| formula | symmetry | functional | result | expt. |
|---|---|---|---|---|
| S | C2/c, #15 | r²SCAN+D4 | atomic volume 25.9 Å³/atom | S (Fddd): volume = 25.76 Å³/atom (298 K, diffraction) |
| La2ScN3 | Cm | r²SCAN | magnetic moment 0.00 μB per atom | - |